DFT-r2SCAN predicts that the (010) facet of Zr4CN3 (space group #12) (4.8 Å thick layer) (remark: doubtful: it includes the strain energy of another functional's geometry) has a surface energy of 2.82 J/m2.
DFT-PBE gives a slab model of the (110) surface of SnPbS2 (~12 Å thick ({100} of the parent cubic lattice), outermost Pb replaced by Cd) (remark: doubtful: the gap is so narrow that the bands may be crossed or inverted) a calculated minimum direct energy gap of 0.931 eV.
MS2 gives Ag2SbPS6 (space group #8) (remark: doubtful: it includes the strain energy of another functional's geometry) a formation energy of -0.08 eV per atom.
HSE06+D3(BJ) gives O substituting for F (1-fold site) in SnF4 (space group I4/mmm) (under +0.8% of biaxial strain in the (001) plane, 25% O) a calculated E_gap (HOMO-LUMO) of 0.000 eV and a total spin moment ms of the cell of 1 Bohr magnetons.
DFT-PBE predicts that the (010) surface of Mg3ZnO4 (space group C2/m) (7.5 Å film) (remark: doubtful: it includes the strain energy of another functional's geometry) has a surface energy of 2.01 J/m2.
DFT-PBEsol predicts that ordered AlP0.6As0.4 (space group #44) has a mean atomic volume of 21.5 Å³ per atom.
MEAM (force field) gives hexagonal Laves phase CaMg2 a mean atomic volume of 27.2 Å³ per atom. Measurements on CaMg2 (P63/mmc) find a volume of 28.62 Å³/atom (diffraction).
rev-vdW-DF2 predicts that Br substituting for Te (next to 3 Ta) in TaMoSe2Te2 (space group P3m1) (1 in 8) has a substitution energy E_sub of -1.35 eV.
r²SCAN+D3(BJ) gives Br on the Te site (site 4 of 8) in VMo3Te8 (space group #6) (substituted fraction x = 1/16) a substitution energy E_sub of -0.47 eV.
DFT-r2SCAN predicts that the (001) facet of Li2HOI (space group #62) (9.9 Å thick layer) (remark: doubtful: it includes the strain energy of another functional's geometry) has a surface energy of 0.23 J/m2.
r²SCAN+rVV10 predicts that the (11-20) facet of GePb3C3Sn (space group #156) (5.9 Å thick layer) (remark: doubtful: it includes the strain energy of another functional's geometry) has a surface energy of 0.35 J/m2.
DFT-r2SCAN gives a 2D form of ordered W0.5Mo0.5S2 an IP of 6.01 eV.
DFT-r2SCAN predicts that ordered Sn0.5Si0.5C (space group #115) has a unit-cell parameter a of 3.306 Å and a lattice constant c of 4.737 Å.
WC gives the (010) surface of Fe3Ni (space group Cmmm) (5.8 Å film) (remark: doubtful: it includes the strain energy of another functional's geometry) a surface energy of 2.62 J/m2.
DFT-PBEsol predicts that CoNi3HfZrSi4 (space group #3) has a mean atomic volume of 13.3 Å³ per atom.
PET-OMat-S (machine-learned potential) predicts that the (11-20) facet of CdSnSb2 (space group #160) (9.3 Å thick layer) has a surface energy of 0.31 J/m2.
MACE-MPA-0 (machine-learned potential) predicts that vanadium on the Ti site in Ti2MnCo (space group #225) (substituted fraction x = 1/16) has a substitution energy E_sub of 0.42 eV.
DFT-PBEsol gives Zn on the Al site in CaLaAlO4 (space group #107) (substituted fraction x = 1/5) a substitution energy E_sub of 6.43 eV.
DFT-PBEsol gives the (100) facet of Hf3Ge2 (space group #127) (10.6 Å thick layer) an average nearest-neighbour interatomic distance of 2.680 Å, a film thickness measured between the outermost atomic centers of 9.205 Å and a shortest nearest-neighbor distance of 2.587 Å.
DFT-PBE predicts that ordered MgSn0.25Si0.75N2 (space group #5) has a unit-cell parameter a of 6.646 Å, a lattice parameter b of 8.402 Å and a lattice constant c of 6.655 Å.
DFT-PBEsol predicts that the (11-20) facet of ordered Mg0.5Zn0.5O (space group #156) (8.2 Å thick layer) has a surface energy of 1.24 J/m2.
SevenNet-l3i5 (machine-learned potential) predicts that ordered Cd0.4Zn0.6S0.6Te0.4 (space group #160) (remark: without LO-TO splitting) has a highest optical phonon frequency at Γ of 305 cm-1.
DFT-PBE predicts that Sb on the Ge site (site 1 of 2) in SnZrGe2Si2N8 (space group #6) (substituted fraction x = 1/6) has a unit-cell parameter a of 8.349 Å, a lattice parameter b of 3.182 Å, a lattice constant c of 8.357 Å, an avg. dopant–NN distance (4 neighbors) of 2.096 Å and a change in average atomic volume of 1.783 %.
DFT-PBE predicts that a 2D form of PtSeTe (space group #156) (1-layer slab) has a WF of 4.97 eV.
DFT-PBE gives ordered Ba0.5Sr0.5Sb3 (space group #123) a formation energy of -0.48 eV per atom.
PBE+U gives the (100) surface of Mg3Zn2O5 (space group C2/m) (17.5 Å film) (remark: doubtful: it includes the strain energy of another functional's geometry) a surface energy of 2.38 J/m2.
DFT-r2SCAN predicts that C substituting for B (site 1 of 4) in B12AsP (space group R3m) (1 in 48) has a substitution energy E_sub of 3.06 eV.
DFT-PBE gives the (11-20) facet of PbSnSe2 (space group #166) (4.3 Å thick layer) an IP of 4.69 eV.
DFT-PBE predicts that the (100) facet of Hf2VC3 (space group #12) (20.3 Å thick layer) has a WF of 3.95 eV.
DFT-r2SCAN gives a neutral Sb vacancy in Sr2GaSbO6 (space group #87) (supercell size: 40 atoms) a total spin moment ms of the cell of 5 Bohr magnetons and a maximum local spin moment of 0.672 Bohr magnetons.
DFT-PBEsol gives Ce2ZrS6 (space group #164) a unit-cell parameter a of 4.591 Å and a lattice constant c of 10.59 Å.
DFT-r2SCAN predicts that the neutral H interstitial in cubic diamond (carbon) (supercell size: 54 atoms) has a maximum local spin moment of 0.135 Bohr magnetons.